Calculated properties

Within HISS, trigonal Cd3Mn3Se4Te2 [P3m1, No. 156] (remark: not the ground state) is found to have a calculated band gap of 1.13 eV. rhombohedral ordered In0.75Al0.25Sb0.5As0.5 [R3m, No. 160] (-2.4% (0001) biaxial strain) was studied in PBEsol, where its calculated band gap equals 0.00 eV. As measured, Ga2MgSe4 (defect chalcopyrite-like, tetragonal, I-4) has a band gap of 2.96 eV (powder, 300 K, UV-Vis-NIR diffuse reflectance). cubic Ga2MgSe4 [Fd-3m, No. 227] was studied in HSE06, where its calculated band gap equals 1.56 eV. monoclinic O3PbTi [P2_1/m, No. 11] ((100) biaxial strain, ε∥ = +3%, ε⊥ = 0) was studied in HSE06, where its calculated band gap equals 4.20 eV. Within revTPSS, monoclinic ordered In0.5Al0.5P0.5Sb0.5 [Pm, No. 6] is found to have a calculated band gap of 0.27 eV. monoclinic ordered Ba0.25Sr0.5Ca0.25Se [P2/m, No. 10] (under uniaxial strain of -1% in the [100] direction) was studied in DD-RSH-CAM, where its calculated band gap equals 3.57 eV. Within HSE06, hexagonal AgInSn [P6_3mc, No. 186] is found to have a calculated band gap of 0.00 eV. Within HSE06, monoclinic MoS2SnTe2 [C2, No. 5] is found to have a calculated band gap of 1.26 eV. Within EV93, tetragonal KMg4Sb3 [P4/mmm, No. 123] (P = 2 GPa) is found to have a calculated band gap of 0.74 eV. Within HSE06, tetragonal AlFe2 [I4/mmm, No. 139] (remark: doubtful: it relaxed to a cell whose proportions differ from the given one's by over 8%) is found to have a calculated band gap of 0.00 eV. monoclinic ordered BaMg0.5Cd0.5Zn2Au2 [C2/m, No. 12] (fixed Ba2MgInAu4Zn4 cell) was studied in r²SCAN, where its calculated band gap equals 0.00 eV. hexagonal BaLiSb [P6_3/mmc, No. 194] was studied in r2SCAN+D3(BJ), where its calculated band gap equals 1.05 eV.